Calculated properties

Q: What does DFT-PBEsol give for LuF3 in P-3m1?
A: The wavenumber of the lowest-lying optical phonon at the Brillouin zone centre (negative if imaginary) is 128.3 cm-1, the average electronic part of the relative permittivity is 2.473, the zero-frequency electronic refractive index (directional average) is 1.572 and the extraordinary minus ordinary refractive index is -0.001.
Experiment gives LuF3 (Pnma) an electronic permittivity of 2.529 (along a, 295 K, polarized infrared reflectance) and a refractive index of 1.525 (at 589 nm).

Task: estimate the rev-vdW-DF2 result for monoclinic SnReSe2Te2 in Pm, No. 6 (external pressure of 1.5 GPa).
Answer: DOS within ~0.2 eV of E_F 0.450 states/eV per atom

Task: estimate the DFT-r2SCAN result for orthorhombic TiAlAs in Fdd2, No. 43.
Answer: DOS within ~0.2 eV of E_F 0.321 states/eV per atom

Task: estimate the PET-MAD-S 1.6 (machine-learned potential) result for monoclinic In5GaSb6 in Cm, No. 8.
Answer: average volume per atom 33.9 Å³ per atom